rev-vdW-DF2 predicts that palladium ditelluride (P-3m1, #164) (+2% uniaxial strain parallel to [11-20]) has an atomic volume of 26 Å^3/atom. Experiment gives unstrained PdTe2 (P-3m1) a volume of 23.90 Å³/atom (113 K, diffraction).
GGA-PBEsol predicts that Rb2AuH5 (I4mm, #107) (+3.6% isotropic strain within the (001) plane) has an atomic volume of 20 Å^3/atom.
GGA-PBEsol predicts that YScAl2N4 (C2/m, #12) (+4.5% isotropic strain within the (001) plane) has an atomic volume of 11 Å^3/atom.
r²SCAN gives ScNbFe4 (F-43m, #216) an atomic volume of 14 Å^3/atom.
r²SCAN gives NiCu2 (Cmcm, #63) an atomic volume of 11 Å^3/atom.
HSE06 gives CsNbF3 (Pm-3m) an atomic volume of 17 Å^3/atom.
optPBE-vdW predicts that tetragonal CsAgCl2 has an atomic volume of 32 Å^3/atom. In experiments on CsAgCl2 (Cmcm), the volume is 29.84 Å³/atom (diffraction).
HSE06 gives Y2ZrScSn4 (Cm, #8) an atomic volume of 25 Å^3/atom.
PBE0 gives LaCrO3 (R-3c) (remark: not the ground state) an atomic volume of 12 Å^3/atom. As measured, LaCrO3 (R-3c) has a volume of 11.79 Å³/atom (diffraction).
r²SCAN predicts that LiCu2Si (Fm-3m, #225) has an atomic volume of 12 Å^3/atom. Experiment gives LiCu2Si (Fm-3m) a volume of 12.04 Å³/atom (diffraction).
r²SCAN+D4 gives ordered Ga0.5Al0.5P (Pmm2, #25) an atomic volume of 20 Å^3/atom.
GGA-PBEsol predicts that PdAuIn2 (Fm-3m, #225) has an atomic volume of 18 Å^3/atom.
HSE06 predicts that cesium zirconium chloride (P-3m1, #164) has an atomic volume of 33 Å^3/atom. When Cs2ZrCl6 (Fm-3m) is measured, the volume is 31.50 Å³/atom (diffraction).
LDA gives tungstenite (tungsten disulfide) (P63/mmc, #194) (+2.25% uniaxial strain parallel to [11-20]) an atomic volume of 17 Å^3/atom. In experiments on unstrained WS2 (P63/mmc), the volume is 17.68 Å³/atom (diffraction).
PBEsol+D3 gives ordered Ba0.75Ca0.25HN (I4mm, #107) an atomic volume of 15 Å^3/atom.
HISS predicts that ordered Zn1.5Cd0.5InPN4 (P1, #1) has an atomic volume of 12 Å^3/atom.